{"compound": "ordered SnS1.6Se0.4", "space_group": "C2/m, #12", "system": "two-dimensional structure, 1 layer", "method": "HSE06+D3(BJ)", "ionization potential (IP) [eV]": 6.8}
{"compound": "RbNaIrF6", "space_group": "P312", "system": "neutral Na interstitial, 27-atom cell", "method": "r²SCAN", "total magnetization of the cell [μ_B]": 2, "largest single-site spin moment (m_max) [μ_B]": 0.404}
{"compound": "Ca3Cu2Al7", "space_group": "C2/m", "system": "(100) surface, 13.5 Å film", "method": "SG4", "work function φ [eV]": 3.5}
{"compound": "Mg3Nb6O11", "space_group": "P-3m1, #164", "system": "P_O (next to 1 Mg and 3 Nb), 1 in 22", "method": "r²SCAN", "remark": "doubtful", "substitution energy [eV]": 5.6}
{"compound": "Sc6SeS5(010)", "space_group": "C2/m, #12", "system": "11.0 Å film", "method": "HSE", "remark": "doubtful: it includes the strain energy of another functional's geometry", "specific surface energy [J/m²]": 1.0}
{"compound": "SnSi5Ge6", "space_group": "P2, #3", "system": "P_Ge (next to 3 Si and 1 Sn), 1 in 12", "method": "HSE", "calculated largest eigenvalue gap in the neighborhood of the Fermi level [eV]": 0.672, "calculated gap between the highest occupied and lowest unoccupied levels [eV]": 0.000}
{"compound": "Rb2BaO2", "space_group": "C2/m, #12", "system": "Na_Ba, 1 in 7", "method": "SOGGA11", "total magnetization of the cell [μ_B]": 1, "largest single-site spin moment (m_max) [μ_B]": 0.064}
{"compound": "MgScPdNi", "space_group": "F-43m, #216", "method": "OFR2", "N(E) within ~0.4 eV of EF [states/eV per atom]": 0.611}
{"compound": "La2NiAgZn(010)", "space_group": "P21/m, #11", "system": "9.0 Å film", "method": "PET-OMat-S (machine-learned potential)", "specific surface energy [J/m²]": 0.9}
{"compound": "24R-silicon carbide", "system": "W_Si (site 4 of 8), 12.5% W", "method": "TASK", "remark": "doubtful: the moment doesn't fit the electron count, so bands are partly filled on this k-mesh", "total magnetization of the cell [μ_B]": 1.596, "largest single-site spin moment (m_max) [μ_B]": 0.989}
{"compound": "zinc blende beryllium polonide", "space_group": "F-43m, #216", "method": "GGA-PBEsol", "VRH shear modulus G [GPa]": 32.94, "Hill-averaged Young's modulus [GPa]": 81.46, "elastic stiffness c11 [GPa]": 83.03, "elastic stiffness c12 [GPa]": 35.77, "elastic stiffness c44 [GPa]": 41.15, "ν (Hill average)": 0.236}
{"compound": "YIr4Ga6", "space_group": "I-42m, #121", "method": "r²SCAN", "heat of formation [eV atom⁻¹]": -0.6}
{"compound": "K4ZnSb2(11-20)", "space_group": "R-3m, #166", "system": "5.9 Å film", "method": "GGA-PBEsol", "ionization potential (IP) [eV]": 2.4}
{"compound": "Ti3WCo2", "space_group": "P4/mmm, #123", "system": "v_Co×, 24-atom cell, from the pure elements", "method": "r2SCAN+rVV10", "ΔEf [eV]": 1.7}
{"compound": "Ba2MnNiAs2N", "space_group": "P1, #1", "method": "HSE", "remark": "doubtful", "net magnetic moment μ [μB per atom]": 0.3}
{"compound": "TiCoGa2", "system": "film, in (001) orientation,, about 9 Å thick (on the ordered crystal's own axes), with Si for the outermost Ga", "method": "r²SCAN", "N(E) within ~0.2 eV of EF [states/eV per atom]": 0.686}
{"compound": "LaYMg5Cd", "space_group": "P4/mmm, #123", "method": "r²SCAN", "elastic stiffness c33 [GPa]": 64.87, "elastic stiffness c44 [GPa]": 38.96, "enthalpy of mixing ΔH_mix from the P4/mmm end members LaYCd6 and LaYMg6 [meV/atom]": 10.81, "ν (Hill average)": 0.226, "aggregate compressional wave velocity VP [km/s]": 4.539, "transverse wave speed cT in a polycrystalline solid [km/s]": 2.700}
{"compound": "SrHfIr2Al", "space_group": "I-4m2, #119", "method": "r²SCAN", "N(E) within ~0.4 eV of EF [states/eV per atom]": 0.488}
{"compound": "V4InC2Sb", "space_group": "P-6m2, #187", "system": "Ta_V (site 2 of 2), 1 in 16", "method": "optB88-vdW", "remark": "doubtful: it includes the strain energy of another functional's geometry", "substitution energy [eV]": -0.1}
{"compound": "dihafnium silicide", "space_group": "P-62m, #189", "measured": "Hf2Si (I4/mcm): formation enthalpy -188.3 kJ/mol", "method": "GGA-PBEsol", "heat of formation [eV atom⁻¹]": -0.7}
{"compound": "ordered Pd2NiSi3.5Ge0.5", "space_group": "Cm, #8", "method": "HSE12s", "calculated band gap [eV]": 0.0}
{"compound": "Pt2Cu3Zn3", "space_group": "Pmmm", "system": "neutral Cu vacancy (next to 2 Cu, 4 Pt and 6 Zn), 32-atom cell", "method": "SOGGA11", "N(E) within ~0.4 eV of EF [states/eV per atom]": 0.295}
{"compound": "LaTaO4", "space_group": "Cmc21", "measured": "volume 13.72 Å³/atom (diffraction)", "method": "MACE-MPA-0+D3(BJ) (machine-learned potential)", "volume [Å³ per atom]": 14}
{"compound": "PbCd2ZnSe4(010)", "space_group": "Cm, #8", "system": "8.5 Å film", "method": "r2SCAN+SOC", "remark": "doubtful: it includes the strain energy of another functional's geometry", "specific surface energy [J/m²]": 0.2}
{"compound": "Y4PtAl3", "space_group": "Pmm2, #25", "system": "Al_Pt×, 32-atom cell", "method": "r²SCAN", "N(E) within ~0.4 eV of EF [states/eV per atom]": 0.778}
{"compound": "EuHg", "space_group": "Pm-3m, #221", "system": "v_Eu×, 32-atom cell", "method": "GGA-PBEsol", "degree of spin polarisation around EF [%]": 79.02, "total magnetization of the cell [μ_B]": 105.5, "largest single-site spin moment (m_max) [μ_B]": 6.851}
{"compound": "ScIn2N3", "space_group": "Immm", "system": "(010) surface, 9.3 Å film", "method": "HSE", "ionization potential (IP) [eV]": 4.5}
{"compound": "YAlGe", "space_group": "I4/mmm, #139", "system": "Cd_Al, 1 in 10", "method": "rev-vdW-DF2", "N(E) within ~0.4 eV of EF [states/eV per atom]": 0.414}
{"compound": "RuAl2", "space_group": "Fddd", "system": "Be substituting for Al, 1 in 32", "method": "GGA-PBEsol", "substitution energy [eV]": 0.9}
{"compound": "Cu2HfS3", "space_group": "P21/m", "system": "(100) surface, 6.0 Å film", "method": "GGA-PBEsol", "ionization potential (IP) [eV]": 4.9}
{"compound": "cobalt orthotitanate", "space_group": "Imma, #74", "system": "Ta_Ti, 1 in 4", "method": "GGA-PBEsol", "remark": "not the ground state", "substitution energy [eV]": 0.9}
{"compound": "Mn2Fe5Co", "space_group": "P3m1, #156", "method": "GGA-PBEsol", "cell length a [Å]": 2.436, "length of lattice vector c [Å]": 15.46, "mass density [g cm⁻³]": 9.368, "mean nearest-neighbor separation [Å]": 2.380, "min. internuclear distance [Å]": 2.366}